Computed values

compound & symmetry & system & lab value & theory & remark & result \\
\hline
gold lead tin phosphide (Au$_{4}$PbSnP$_{4}$) & Amm2 & at 4 GPa & - & PBE & - & cell length a 11.21 Å; unit cell dimension b 3.200 Å; c 11.39 Å; volumetric mass density 10.06 g/cm^3; average nearest-neighbor distance 2.381 Å; minimum distance from Sn to its nearest neighbors 2.843 Å \\
HgZnSiSe2S2 & P-4 & -1.5% biaxial strain in the (110) plane & - & PBE+D3(BJ) & - & calculated E$_{g}$ (direct) 1.402 eV \\
Hg-1223 (HgBa$_{2}$Ca$_{2}$Cu$_{3}$O$_{8}$) & - & - & - & r2SCAN & - & calculated bandgap energy 0.00 eV \\
ordered AlP$_{0.25}$As$_{0.75}$ & Amm2 & ε$_{biax}$ = +1.5% in the (001) plane & - & HSE06 & - & calculated bandgap energy 1.98 eV \\
Ni$_{2}$Cu$_{3}$ intermetallic & C2/m & ε$_{biax}$ = +1.2% in the (001) plane & - & PBE & - & volume 11.6 A^3/atom \\
marcasite-type OsAs$_{2}$ & - & - & - & PBE & doubtful & ⟨ε$_{∞}$⟩ 20.87 \\
copper iron hafnium oxide (CuFeHf$_{2}$O$_{6}$) & R3 & - & - & PBE & - & maximum spin magnetic moment on a single atom 3.722 Bohr magnetons \\
Ti$_{3}$Al$_{5}$ intermetallic & Pmmm & uniaxial strain ε = +2% along [100] & - & EAM (force field) & - & elastic strain energy 2.414 meV/atom; uniaxial normal stress (compression negative) 2.324 GPa \\
lithium manganese iron oxide (Li$_{14}$MnFeO$_{9}$) & P1 & - & - & PBE+U & - & maximum spin magnetic moment on a single atom 4.460 Bohr magnetons \\
CdSnO2 & P4mm & at 2 GPa & - & rev-vdW-DF2 & - & min. optical phonon freq. at Γ (imag. as negative) 112.2 1/cm \\
ordered Ta$_{0.5}$Nb$_{0.5}$N & Pmm2 & at 3 GPa & - & PBEsol & - & cell length a 2.856 Å; unit cell dimension b 2.921 Å; c 5.057 Å; volumetric mass density 11.88 g/cm^3; average nearest-neighbor distance 2.201 Å; minimum distance from N to its nearest neighbors 2.193 Å \\
PtSeTe & P3m1 & at 0.5 GPa & - & r²SCAN+rVV10 & - & calculated bandgap energy 0.00 eV \\
tungsten aluminum carbide (W$_{3}$AlC$_{2}$) & P6$_{3}$/mmc & - & - & PBEsol & - & mean density of states in a window of roughly ±0.4 eV centred on E$_{F}$ 0.648 states/eV per atom \\
Cs3CoF6 & Fm-3m & - & - & WC & not the ground state & volume 20.3 A^3/atom \\
HfMn$_{3}$Fe$_{3}$SiGe$_{5}$ & P2 & ε$_{biax}$ = +1.6% in the (100) plane & - & PBEsol & - & first-shell Ge bond distance (max.) 3.172 Å; out-of-plane strain ε$_{⊥}$ for the (100) orientation -0.853 % \\
Ag$_{2}$CuIn$_{3}$Sn$_{2}$ intermetallic & Pm & - & - & r2SCAN & - & first-shell Ag bond distance (max.) 3.253 Å \\
PbZnSeTe & R3m & - & - & PBE & - & volumetric mass density 6.713 g/cm^3; average nearest-neighbor distance 2.781 Å; cell length a 4.290 Å; c 22.30 Å; mean distance between the zinc site and the 6 closest atoms 3.000 Å \\
ordered NaMg$_{0.5}$Hg$_{0.5}$ & P6$_{3}$/mmc & - & - & vdW-DF-cx & without LO-TO splitting & highest optical phonon frequency at Γ 240 1/cm \\
rock-salt BaSe & Fm-3m & -0.75% biaxial strain in the (001) plane & unstrained BaSe (NaCl type, Fm-3m): smallest direct gap = 3.66 eV (single crystal, 2 K, direct gap at X point) & PBEsol & - & calculated E$_{g}$ (direct) 1.952 eV \\
Ru$_{2}$Pt intermetallic & C2/c & - & - & PBE & - & mean distance between the platinum site and the 12 closest atoms 2.729 Å \\
ordered Mg$_{0.75}$Zn$_{0.25}$F$_{2}$ & Imm2 & - & - & PBEsol & - & ΔH$_{f}$ -3.25 eV/atom \\
TaMo$_{5}$ intermetallic & P2/m & - & - & LDA & - & volume 15.4 A^3/atom \\
platinum molybdenum telluride (PtMoTe$_{4}$) & P$\bar{6}$m2 & - & - & PBEsol & - & calculated bandgap energy 0.00 eV \\
AlBN2 & P3m1 & +1% biaxial strain in the (0001) plane & - & PET-MAD-S 1.6 (machine-learned potential) & - & volume 8.3 A^3/atom \\
Ga4C & R-3m & -0.5% biaxial strain in the (0001) plane & - & MACE-MPA-0 (machine-learned potential) & - & volume 19.3 A^3/atom \\
HfVO4 & P-4m2 & - & - & PBE & - & volume 10.5 A^3/atom \\
Ti2W3CN4 & P3m1 & - & - & PET-MAD-S 1.6 (machine-learned potential) & without LO-TO splitting & highest optical phonon frequency at Γ 666 1/cm \\
rutile GeO$_{2}$ & - & ε$_{biax}$ = +1% in the (001) plane & unstrained GeO2 (P42/mnm): volume = 9.20 Å³/atom (diffraction) & PBEsol & - & volume 9.6 A^3/atom \\
tungsten nitride (WN) & P6$_{3}$mc & - & WN (P-6m2): volume = 10.23 Å³/atom (diffraction) & PBEsol & - & volume 11.5 A^3/atom \\
cubic BaTiO$_{3}$ & - & uniaxial strain ε = -1% along [001] & unstrained BaTiO3 (Pm-3m): band gap = 3.41 eV (thermal gap from high-temperature equilibrium conductivity (above 600 C), conductivity minimum vs PO2) & revPBE & - & calculated bandgap energy 1.87 eV \\
TiB$_{12}$C$_{2}$ & R$\bar{3}$m & - & - & PET-OMAD-S (machine-learned potential) & - & elastic constant C$_{44}$ 148.2 GPa; Hill-averaged Poisson ratio 0.194; longitudinal acoustic velocity (polycrystalline average) 12.04 km/s; polycrystalline transverse sound velocity 7.417 km/s; θ$_{D}$ from elastic constants 1237 K \\
strontium titanium lead oxide (Sr$_{2}$TiPbO$_{6}$) & Amm2 & at 3 GPa & - & HSEsol & - & calculated bandgap energy 2.13 eV \\